Crystal; Symmetry; System; Functional; Result; experimental value
MgZnO2; P4/mmm; -; HSE; calculated lowest direct band-gap energy E_dir 4.312 eV; MgZnO2 (alloy, P63mc): band gap 4.5 eV (film)
LaThZn; Ima2; -; GGA-PBEsol; bulk modulus K 59 GPa; -
Sc₃In₂N₅; C2/m; neutral missing N atom (next to 3 In and 3 Sc), 30-atom cell; GGA-PBEsol; "mean outward relaxation of the nearest neighbours around the defect 0.039 Å; maximum host-atom displacement Δr_max 0.139 Å"; -
MgZnCdO₃; Cm; -; PBE+D3; E_form -1.85 eV per atom; -
W₃MoSe₈; P6̄m2; -; PBE+D3(BJ); "length of lattice vector a 3.280 Å; c-axis length 25.55 Å"; -
HfSTe; C2/m; sheet, 1 layer; PBE+D3(BJ); "average nearest-neighbor distance 2.654 Å; separation of the outermost nuclei along the surface normal 3.836 Å; length of lattice vector a 3.695 Å; b-axis lattice constant 6.497 Å"; -
Hf₂TaNbWC₅; Cm; -; r²SCAN; "mass per unit volume 12.70 g cm⁻³; average nearest-neighbor distance 2.225 Å; length of lattice vector a 10.56 Å; b-axis lattice constant 3.181 Å; c-axis length 7.816 Å; conventional unit cell angle β 119.4 degrees"; -
HfSnO₄ (001) surface; P2₁/m; 13.6 Å film; r²SCAN; electron affinity χ 4.15 eV; -